DFT results

[PBE] Rb2SnBrClI4 (I4mm, #107) (remark: doubtful): hole mass (harmonic mean over directions) = 0.945 m_e
[LDA] TiSi3O8 (C2/m), +0.75% biaxial strain in the (010) plane: hole mass (harmonic mean over directions) = 1.599 m_e
[r²SCAN+D3(BJ)] BiBr3 (P6322), -4.5% biaxial strain in the (0001) plane: hole mass (harmonic mean over directions) = 1.752 m_e, energy relative to the unstrained cell = 18.47 meV/atom, mean in-plane stress, positive in tension = -2.086 GPa
[TPSS] InGa5N6 (P3m1, #156): hole mass (harmonic mean over directions) = 0.468 m_e
[PBE+D3] BaO6BrCl (Cc, #9) (remark: doubtful): hole mass (harmonic mean over directions) = 4.978 m_e
[LDA] MgZrTiO5 (Amm2, #38): hole mass (harmonic mean over directions) = 2.879 m_e
[PBEsol] Fe2GeS2Se (Pc), -0.8% uniaxial strain along [001] (remark: doubtful): hole mass (harmonic mean over directions) = 0.761 m_e
[r²SCAN+rVV10] PbZrO3 (I4/m, #87), same cell size and shape as PbTiO3: hole mass (harmonic mean over directions) = 1.321 m_e
[PBEsol] ZrSi5N8 (R-3m, #166): hole mass (harmonic mean over directions) = 0.615 m_e
[PBE] WMoO6, isolated sheet, uniaxial ε = +0.5% along the shortest lattice translation: hole mass (harmonic mean over directions) = 1.233 m_e, energy relative to the unstrained cell = 0.093 meV/atom, uniaxial stress, positive in tension = 0.799 N/m
[rev-vdW-DF2] SnPt2S6 (P-31m, #162), +2% biaxial strain in (0001), no Poisson relaxation: hole mass (harmonic mean over directions) = 0.728 m_e, energy relative to the unstrained cell = 10.23 meV/atom, mean in-plane stress, positive in tension = 3.754 GPa
[LDA (VWN)] LaCuOSe (P4/nmm), -1.5% biaxial strain in the (110) plane, other dimensions held: hole mass (harmonic mean over directions) = 0.547 m_e [expt.: LaCuOSe (P4/nmm): hole mass 1.6 m_e (film, 1.7e+21 carriers per cm³, Mg-doped, degenerate, Drude analysis with Hall data, free-carrier absorption)]
[r²SCAN+D3(BJ)-ATM] Sn3ZnO4 (Fmm2): hole mass (harmonic mean over directions) = 1.034 m_e, energy relative to the Pmm2 order with 35% unlike pairs = -7.883 meV/atom
[PBEsol] Ga3P2As (P3m1, #156), [1-100]–[0001] shear strain: +3.6%: hole mass (harmonic mean over directions) = 0.169 m_e, energy relative to the unstrained cell = 3.816 meV/atom, shear stress = 1.638 GPa
[PBE+U] KScHf2O6 (Amm2, #38): hole mass (harmonic mean over directions) = 1.786 m_e
[PBEsol] MgGeAs2 (Pna21, #33): hole mass (harmonic mean over directions) = 0.172 m_e
[BLYP+D3(BJ)] Ga3Al2N5 (R3m, #160), +1.5% (0001) biaxial strain: hole mass (harmonic mean over directions) = 0.572 m_e
[LDA] Sn4SSe3 (Pm), at 2 GPa (remark: doubtful): hole mass (harmonic mean over directions) = 0.193 m_e
[PBE] delafossite CuAlO2 (R-3m, #166), +0.8% (0001) biaxial strain (remark: doubtful): hole mass (harmonic mean over directions) = 2.595 m_e [expt.: unstrained CuAlO2 (delafossite 3R, R-3m): hole mass 0.6 m_e (single crystal, in the basal plane, 300 K, ARPES)]
[r²SCAN] perovskite SrTaNO2 (I4/mcm, #140), +3% (100) biaxial strain: hole mass (harmonic mean over directions) = 0.381 m_e, energy relative to the unstrained cell = 30.00 meV/atom, mean in-plane stress, positive in tension = 11.75 GPa
[PBE+D3(BJ)] PbHgI4 (R-3m): hole mass (harmonic mean over directions) = 0.787 m_e
[PBE] Rb2ZnSeSO6 (R-3m, #166) (remark: doubtful): hole mass (harmonic mean over directions) = 7.670 m_e
[LDA] W2Mo2S7Se (P3m1), +2% biaxial strain in the (0001) plane (remark: doubtful: the gap is so narrow that the bands may be inverted): hole mass (harmonic mean over directions) = 0.748 m_e
[PBEsol] Mg2SiO4 (P-3m1, #164), -1% strain applied along the [0001] axis: hole mass (harmonic mean over directions) = 3.242 m_e, energy relative to the unstrained cell = 1.004 meV/atom, uniaxial stress, positive in tension = -3.075 GPa
[r²SCAN] Sc2ZnO4 (R3m, #160): hole mass (harmonic mean over directions) = 1.103 m_e
[rev-vdW-DF2] Hf3TiSe8, isolated sheet, uniaxially strained in-plane by +1%, normal to a shortest lattice vector, remaining dimensions unchanged (remark: doubtful: the gap is so narrow that the bands may be inverted): hole mass (harmonic mean over directions) = 0.139 m_e
[PBEsol] ZrTiO4 (Pmma, #51), -0.75% strain applied along the [010] axis: hole mass (harmonic mean over directions) = 1.770 m_e, energy relative to the unstrained cell = 0.558 meV/atom, uniaxial stress, positive in tension = -1.752 GPa
[revTPSS] Na2Hf3Cl8 (R3m, #160): hole mass (harmonic mean over directions) = 1.762 m_e
[LDA] MgCdS2 (R-3m, #166), +0.75% (0001) biaxial strain: hole mass (harmonic mean over directions) = 0.654 m_e, energy relative to the unstrained cell = 0.988 meV/atom, mean in-plane stress, positive in tension = 1.141 GPa
[r²SCAN] MgZnAl4O8 (Cm, #8), -0.75% (001) biaxial strain: hole mass (harmonic mean over directions) = 3.268 m_e, energy relative to the unstrained cell = 1.107 meV/atom, mean in-plane stress, positive in tension = -2.221 GPa
[r²SCAN+D4] Al5P3As2 (R3m): hole mass (harmonic mean over directions) = 0.332 m_e
[rev-vdW-DF2] SnPbSeTe (Pmn21, #31), at p = 1.5 GPa: hole mass (harmonic mean over directions) = 0.247 m_e